Q: What does r2SCAN meta-GGA give for Sn substituting for In (9-fold site) in La5In3O (Fmmm) (1 in 12)?
A: The lattice parameter a is 12.18 Å, the lattice parameter b is 12.15 Å, the unit-cell parameter c is 14.99 Å, the average bond length at the dopant site (9 nearest neighbors) is 3.383 Å and the change in cell volume per atom is -0.149 %.

Experimentally, BaSi2 (Pnma) has a = 8.92, b = 6.75, c = 11.57 Å (diffraction, on the paper's own axes).
Task: estimate the HSE06 hybrid DFT result for orthorhombic barium silicide.
Answer: lattice parameter a 8.989 Å, lattice parameter b 6.736 Å and unit-cell parameter c 11.55 Å

Q: What does r2SCAN meta-GGA give for a $\mathrm{Ag_{Hg}}$ center (site 1 of 3) in Cd$_5$Hg$_3$Se$_4$Te$_4$ (Pm) (1/6 substitution)?
A: The lattice parameter a is 7.363 Å, the lattice parameter b is 4.448 Å, the unit-cell parameter c is 15.58 Å, the average bond length at the dopant site (4 nearest neighbors) is 2.680 Å and the change in cell volume per atom is -0.937 %.

Q: What does r2SCAN meta-GGA give for Ti$_2$RhPtGa$_2$ (P$\bar{6}$m2)?
A: The lattice parameter a is 4.389 Å and the unit-cell parameter c is 5.344 Å.

Task: estimate the r²SCAN+rVV10 result for Sn$_4$Ge$_4$Se$_5$Te$_3$ (Pm).
Answer: lattice parameter a 9.228 Å, lattice parameter b 4.094 Å, unit-cell parameter c 11.64 Å, volumetric mass density 5.827 g/cm3, nearest-neighbor distance averaged over all atoms 2.662 Å and angle β between the conventional lattice vectors a and c 90.70 deg

Task: estimate the r2SCAN meta-GGA result for Sr$_8$Pd$_5$Au (I$\bar{4}$).
Answer: lattice parameter a 9.433 Å and unit-cell parameter c 9.376 Å

In the lab, Sc4Rh7Ge6 (Im-3m) shows a = 8.126 Å (U4Re7Si6 type).
Q: What does r2SCAN meta-GGA give for Sc4Rh7Ge6 (Im-3m)?
A: The lattice parameter a is 8.122 Å.

Task: estimate the DFT (PBEsol) result for a $\mathrm{Gd_{Zr}}$ center in rocksalt zirconium monocarbide (1/16 substitution).
Answer: lattice parameter a 4.690 Å, average bond length at the dopant site (6 nearest neighbors) 2.405 Å and change in cell volume per atom 1.337 %

Q: What does r2SCAN meta-GGA give for a $\mathrm{N_{O}}$ center (site 2 of 3) in Sr$_2$Cu$_3$O$_5$ (Cmmm) (1/20 substitution)?
A: The lattice parameter a is 3.899 Å, the lattice parameter b is 19.34 Å, the unit-cell parameter c is 3.489 Å, the average bond length at the dopant site (3 nearest neighbors) is 1.883 Å and the change in cell volume per atom is 0.075 %.

Q: What does r2SCAN meta-GGA give for a $\mathrm{Ce_{La}}$ center in LaRu$_4$B$_4$ (P4$_2$/n) (1/4 substitution)?
A: The lattice parameter a is 7.535 Å, the unit-cell parameter c is 3.995 Å, the average bond length at the dopant site (16 nearest neighbors) is 3.068 Å and the change in cell volume per atom is -0.578 %.

Q: What does r2SCAN meta-GGA give for MoAlB4 (Immm)?
A: The lattice parameter a is 2.972 Å, the lattice parameter b is 5.141 Å and the unit-cell parameter c is 6.718 Å.

Task: estimate the r2SCAN meta-GGA result for SrGa5 (P6/mmm).
Answer: lattice parameter a 4.563 Å, unit-cell parameter c 6.951 Å, volumetric mass density 5.779 g/cm3, nearest-neighbor distance averaged over all atoms 2.813 Å and separation of the closest pair of atoms 2.635 Å

Q: What does r2SCAN meta-GGA give for Ag substituting for Ni in Y5NiPb3 (P63/mcm) (1 in 4)?
A: The lattice parameter a is 9.146 Å, the unit-cell parameter c is 6.753 Å, the average bond length at the dopant site (6 nearest neighbors) is 2.945 Å and the change in cell volume per atom is 0.825 %.

Q: What does r2SCAN meta-GGA give for a $\mathrm{Zn_{In}}$ center in MgAgCuIn (F$\bar{4}$3m) (1/8 substitution)?
A: The lattice parameter a is 6.477 Å, the average bond length at the dopant site (8 nearest neighbors) is 2.679 Å and the change in cell volume per atom is -1.433 %.

Q: What does DFT (PBEsol) give for a $\mathrm{Ce_{Nb}}$ center (12-fold site) in Nb$_5$Se$_4$ (I4/m) (1/15 substitution)?
A: The lattice parameter a is 9.913 Å, the unit-cell parameter c is 3.422 Å, the average bond length at the dopant site (12 nearest neighbors) is 2.917 Å and the change in cell volume per atom is 1.688 %.

Task: estimate the r2SCAN meta-GGA result for a $\mathrm{Li_{Nb}}$ center in fergusonite yttrium orthoniobate (1/8 substitution).
Answer: lattice parameter a 7.063 Å, lattice parameter b 11.06 Å, unit-cell parameter c 5.054 Å, average bond length at the dopant site (4 nearest neighbors) 2.041 Å and change in cell volume per atom 0.817 %